Task: estimate the r2SCAN meta-GGA result for U<sub>3</sub>Zr<sub>4</sub>P<sub>8</sub> (R-3m, no. 166).
Answer: bulk modulus 94 GPa

Q: What does DFT-LDA give for W5Si3 (P4/nmm)?
A: The density is 14.76 g/cm³, the energy above competing phases is 5 meV/atom and the states at Fermi level is 0.27 per eV per atom.
Experimentally, W5Si3 (W5Si3 type, I4/mcm) has a density of 14.54 g/cm³.

Task: estimate the r2SCAN+D4 result for PtGeSe<sub>4</sub> (P2/m, no. 10).
Answer: bulk modulus 40 GPa

Task: estimate the DD-r2SCANH with spin-orbit coupling result for Na<sub>3</sub>Ba<sub>2</sub>Th<sub>3</sub>F<sub>18</sub> (Im-3m, no. 229).
Answer: excess of the least direct gap over the band gap by DD-r2SCANH 0.03 eV

Q: What does r2SCAN+rVV10, against HSE06's band edges give for Sb on Te's site in MgCdTe2 (P-4m2)?
A: The defect's deepest level, from the nearer band edge is 0.91 eV, the defect's acceptor level, above the valence-band top is 0.91 eV, the defect's classical barrier to capture is 0.67 eV and the peak energy of the acceptor's emission is 1.05 eV.

Q: What does HSE06 hybrid DFT give for BaPtO3 (Pnma)?
A: The computed least direct gap is 3.76 eV.

Q: What does the study of adsorption in the RPA (on RPBE's orbitals and structures) give for MgRh<sub>2</sub>Pb(001) surface (Pmma, no. 51) (sites: 2)?
A: The energy of CO on one atom less that at its best other site, in the RPA is -0.45 eV.

Task: estimate the r2SCAN meta-GGA result for HfTa<sub>2</sub>O<sub>7</sub> (Ima2, no. 46).
Answer: density 8.85 g/cm³, energy above competing phases 36 meV/atom and cohesive energy 7.48 eV/atom

Q: What does r2SCAN meta-GGA give for LiGdAg3Ir3(SO4)8 (P-1)?
A: The density is 5.04 g/cm³, the energy above competing phases is 26 meV/atom and the cohesive energy is 4.47 eV/atom.

Q: What does r2SCAN+rVV10 give for Y<sub>2</sub>MgPo<sub>4</sub> (Pnma, no. 62)?
A: The density is 6.65 g/cm³, the energy above competing phases is 43 meV/atom and the cohesive energy is 4.03 eV/atom.

Q: What does r2SCAN meta-GGA give for WFeSi (F-43m)?
A: The density is 10.62 g/cm³, the energy above competing phases is 97 meV/atom and the cohesive energy is 5.93 eV/atom.

Task: estimate the r2SCAN meta-GGA result for Be<sub>2</sub>Al<sub>3</sub>As<sub>3</sub>Te<sub>2</sub> (Imm2, no. 44).
Answer: formation energy -0.52 eV per atom

Task: estimate the r2SCAN meta-GGA result for Li<sub>4</sub>Sr<sub>2</sub>CaSi<sub>2</sub>N<sub>6</sub> (Cm, no. 8).
Answer: net magnetic moment 0.00 μB per atom

Q: What does r2SCAN meta-GGA give for the (11-20) surface of Li3Ti3Ta5Ir8Si8 (R3m)?
A: The surface energy is 2.49 J/m².

Task: estimate the a hybrid's calculation of manganese's light (HSE06 ΔSCF on r2SCAN+U's structure, scaled to measurement) result for NiAs-type MgS.
Answer: energy of Mn²⁺'s emission 1.78 eV

Task: estimate the r2SCAN+rVV10 result for AsPO<sub>5</sub> (C2/c, no. 15).
Answer: volume 10.5 Å³ per atom
Measurements on AsPO5 (P212121) find a volume of 11.14 Å³/atom (diffraction).

Task: estimate the DFT (PBEsol) result for Ba6Sr4La2Cu3O6N6 (Fmmm).
Answer: net magnetic moment 0.00 μB per atom

Q: What does r2SCAN+rVV10 give for CsAlS<sub>3</sub> (P2<sub>1</sub>/c, no. 14)?
A: The net magnetic moment is 0.00 μB per atom.

Task: estimate the r2SCAN meta-GGA result for TaSiSb(001) surface (P4/nmm, no. 129) (slab: large).
Answer: adsorption energy of F by r2SCAN -0.22 eV

Q: What does r2SCAN+rVV10 give for Sc<sub>3</sub>Zr<sub>2</sub>Bi<sub>3</sub>(10-12) surface (P6<sub>3</sub>/mcm, no. 193)?
A: The work function is 3.70 eV.

Q: What does r2SCAN meta-GGA give for CdGa<sub>3</sub>As<sub>3</sub>Te (P6<sub>3</sub>mc, no. 186)?
A: The bulk modulus is 59 GPa.

Task: estimate the r2SCAN+rVV10 result for CaPb<sub>2</sub>O<sub>2</sub>Br<sub>2</sub> (Pnma, no. 62).
Answer: shear modulus 17 GPa and Young's modulus 43 GPa

Q: What does r2SCAN+rVV10 give for LiGdHg2Cd12S16 (Cm)?
A: The volume is 24.6 Å³ per atom.

Q: What does r2SCAN meta-GGA give for Sc<sub>4</sub>Ta<sub>2</sub>C<sub>5</sub> (P-3m1, no. 164)?
A: The formation energy is -0.71 eV per atom.